Computed values

| Formula | Symmetry | System | Functional | Remark | Result | experiment |
|---|---|---|---|---|---|---|
| Hf<sub>2</sub>LaKSe<sub>6</sub> | P4/mmm, no. 123 | - | PBE | - | E<sub>form</sub> -1.35 eV per atom | - |
| AlGa<sub>2</sub>InSe<sub>6</sub> | R3, no. 146 | - | PBEsol | - | a 6.573 Å; lattice constant c 17.68 Å; mass density 5.685 g/cm3; nearest-neighbor distance averaged over all atoms 2.550 Å; minimum first-shell distance around Ga 2.543 Å; maximum distance from Ga to its first-shell neighbors 2.674 Å | - |
| δ-Al3Ni2 | P-3m1 | -0.8% uniaxial strain along [0001] | SevenNet-l3i5 (machine-learned potential) | - | cell volume per atom 13.8 Å³/atom | - |
| antifluorite potassium telluride | - | ε<sub>biax</sub> = +1% in the (110) plane, all other strains zero | PBE0@PBE | - | computed band gap E<sub>g</sub> 3.48 eV | - |
| MoTiN | I-4m2, no. 119 | lattice fixed to that of WMoN | r²SCAN | - | electronic density of states near the Fermi level (within about 0.2 eV) 0.494 states/eV per atom | - |
| cubic SrCaFeNbO₆ | F4̄3m | - | PBE | - | cell volume per atom 12.1 Å³/atom | - |
| wurtzite magnesium telluride | - | input geometry: Cmc2_1, No. 36 | PBEsol | - | min. optical phonon freq. at Γ (imag. as negative) 36.35 cm^-1; average ε<sub>∞</sub> 5.574 | - |
| Cu<sub>2</sub>FCl | P4/mmm, no. 123 | - | PET-MAD-S 1.6 (machine-learned potential) | - | E<sub>form</sub> -0.68 eV per atom | - |
| WMoN2 | Cc | -1% biaxial strain in the (001) plane | MACE-MPA-0 (machine-learned potential) | doubtful | cell volume per atom 9.8 Å³/atom | - |
| YGe<sub>2</sub>TaO<sub>6</sub> | Fm-3m, no. 225 | - | LDA | - | E<sub>form</sub> -2.19 eV per atom | - |
| Ga7P6As | R3m | +4.5% shear strain between [0001] and [1-100] | PET-MAD-S 1.6 (machine-learned potential) | - | E<sub>strained</sub> − E<sub>unstrained</sub> 5.613 meV per atom; shear stress 1.975 GPa | - |
| wurtzite BeTe | P63mc | - | PBEsol | - | mass density 5.136 g/cm3; nearest-neighbor distance averaged over all atoms 2.427 Å; a 3.953 Å; lattice constant c 6.527 Å; mean Be-site bond distance (CN = 4) 2.430 Å | BeTe (F-43m): density 5.09 g/cm³ |
| LuYSi<sub>2</sub>O<sub>7</sub> | C2, no. 5 | -1.6% equibiaxial strain in (001) | PBE | - | a 6.757 Å; lattice parameter b 8.854 Å; lattice constant c 4.856 Å; mass density 5.042 g/cm3; nearest-neighbor distance averaged over all atoms 1.746 Å; minimum first-shell distance around O 1.637 Å | - |
| Al<sub>3</sub>Y<sub>2</sub>Sc<sub>2</sub>N<sub>7</sub> | Cm, no. 8 | - | PW91 | - | average electron effective mass 0.41 m_e | - |
| CdSnO<sub>2</sub> | Pm, no. 6 | - | RPBE | - | computed band gap E<sub>g</sub> 0.16 eV | - |
| barium yttrium tantalate | P4/mmm, no. 123 | [110] axis strained uniaxially by -2% | PBEsol | - | average Poisson strain 0.393 % | - |
| 4H-SiC | P63mc | -1% biaxial strain in the (11-20) plane | PBEsol | - | static ε<sub>r</sub> 10.5 | unstrained SiC (4H, P63mc): static permittivity 9.66 (300 K) |
| V<sub>3</sub>PbGe<sub>4</sub> | Amm2, no. 38 | - | PBE | - | cell volume per atom 17.7 Å³/atom | - |
| Ir<sub>4</sub>InCuO<sub>8</sub> | F-43m, no. 216 | [110] axis strained uniaxially by -1.2% | PBE | - | cell volume per atom 12.6 Å³/atom | - |
| h-tungsten trioxide | P6/mmm, no. 191 | [1-100] axis strained uniaxially by +1% | PBEsol | - | E<sub>strained</sub> − E<sub>unstrained</sub> 1.552 meV per atom; tension-positive uniaxial stress 3.619 GPa | - |
| Hg<sub>6</sub>SeS<sub>2</sub>Te<sub>3</sub> | P31m, no. 157 | - | SevenNet-0 (machine-learned potential) | - | second-order elastic constant C<sub>44</sub> 5.90 GPa | - |
| LiCuSn | P63/mmc | - | MACE-MPA-0 (machine-learned potential) | - | E<sub>form</sub> -0.22 eV per atom | - |
| RuZrSr<sub>2</sub>O<sub>6</sub> | I4/m, no. 87 | +3.6% axial strain along [100] at fixed cross-section | SevenNet-0 (machine-learned potential) | - | E<sub>strained</sub> − E<sub>unstrained</sub> 11.26 meV per atom; tension-positive uniaxial stress 7.325 GPa | - |
| V<sub>2</sub>BiYO<sub>8</sub> | I-4m2, no. 119 | - | HSE06 | - | computed direct gap E<sub>g</sub>,dir 4.300 eV | Bi0.5Y0.5VO4 (alloy, I41/amd): band gap 2.7 eV (diffuse reflectance onset) |
| Ga2NP | P-4m2 | - | LDA | - | min. optical phonon freq. at Γ (imag. as negative) 129.4 cm^-1 | - |
| Cd<sub>2</sub>MgS<sub>3</sub> | P6<sub>3</sub>mc, no. 186 | - | HSE06@PBE | - | computed band gap E<sub>g</sub> 2.50 eV | - |
| hexagonal zinc sulfide | - | [11-20] axis strained uniaxially by +0.8% | Stillinger-Weber (force field) | - | min. optical phonon freq. at Γ (imag. as negative) 85.01 cm^-1 | - |
| ZrNiAl | P-62m | -3% biaxial strain in the (0001) plane | PBEsol | - | cell volume per atom 15.5 Å³/atom | - |
| SnSSe | C2/m | +1% uniaxial strain along [010] | GW (G0W0 from PBE) | - | computed direct gap E<sub>g</sub>,dir 1.491 eV | - |
| anatase TiO2 | I41/amd | -1% uniaxial strain along [001] | GW (G0W0 from PBE) | - | computed direct gap E<sub>g</sub>,dir 3.989 eV | unstrained TiO2 (anatase, I41/amd): smallest direct gap 3.5 eV |
| ordered Mg<sub>0.5</sub>Zn<sub>0.5</sub>O | Fd-3m, no. 227 | - | SevenNet-l3i5 (machine-learned potential) | - | configurational energy (R-3m ordering taken as zero) 0.129 meV per atom | - |
| RuAl | Pm-3m, no. 221 | lattice fixed to that of HfRu | PW91 | - | second-order elastic constant C<sub>44</sub> 46.94 GPa; Poisson's ratio from the Hill-averaged bulk and shear moduli 0.193; longitudinal sound velocity v<sub>l</sub> (polycrystalline) 4.340 km s⁻¹; transverse sound velocity v<sub>t</sub> of the polycrystalline aggregate 2.678 km s⁻¹; elastic Debye temperature θ<sub>D</sub> 341.5 K | - |